Simulation summary

formula & space group & case & method & remark & result & experiment \\
\hline
HfSiO4 & Fmmm & - & GGA-PBE & doubtful: it includes the strain energy of another functional's geometry & E$_{f}$ -3.02 eV per atom & HfSiO4 (hafnon (zircon structure), I41/amd): formation enthalpy = -2050.6 kJ/mol (298 K, drop solution calorimetry) \\
CdCl$_{2}$ & R$\bar{3}$m, No. 166 & uniaxial strain ∥ [1$\bar{1}$00]: +1.5% & DFT-LDA & - & lowest optical phonon frequency at Γ (imaginary shown as negative) 143.1 cm⁻¹ & - \\
CsBiF$_{6}$ & R$\bar{3}$, No. 148 & - & GGA-PBEsol & doubtful; without LO-TO splitting & ω$_{max}$(Γ) 501 cm⁻¹ & - \\
Ga3AlO6 & R3 & +2% biaxial strain in the (0001) plane, other dimensions held & LAK & - & calculated lowest direct bandgap 3.692 eV & Al0.5Ga1.5O3 (alloy, monoclinic beta, C2/m): band gap = 5.15 eV (film, XPS energy loss onset) \\
Cu2Sb2S5 & P-3m1 & - & DFT-LDA & doubtful & mean density of states in a window of roughly ±0.2 eV centred on E$_{F}$ 0.592 states/eV per atom & - \\
Sc2InAlN4 & R-3m & -1.2% biaxial strain in the (0001) plane & GGA-PBEsol & - & ε$_{⊥}$ (normal to the (0001) plane) 0.587 % & - \\
LaIn3 & Pm-3m & - & GGA-PBEsol & - & lowest optical phonon frequency at Γ (imaginary shown as negative) 74.71 cm⁻¹ & - \\
InGa3As3Sb & Cm & - & DFT-LDA & - & mean atomic volume 25.2 Å³ per atom & - \\
CoPdPt & I4mm, No. 107 & - & EAM (force field) & - & G$_{VRH}$ 69.51 GPa; VRH Young's modulus 190.0 GPa; single-crystal elastic constant C11 352.2 GPa; single-crystal elastic constant C12 164.2 GPa; single-crystal elastic constant C13 208.9 GPa; single-crystal elastic constant C33 276.3 GPa & - \\
InAl3As4 & R3m & - & GGA-PBE & - & m$_{h}$* (harmonic average over directions) 0.183 mₑ & - \\
RuAl$_{2}$ & I4/mmm, No. 139 & uniaxial strain ∥ [100]: +1% & GGA-PBE & - & mean atomic volume 14.1 Å³ per atom & - \\
Li$_{2}$NaGa$_{2}$ & I4/mmm, No. 139 & - & RPBE & - & mean density of states in a window of roughly ±0.2 eV centred on E$_{F}$ 0.430 states/eV per atom & - \\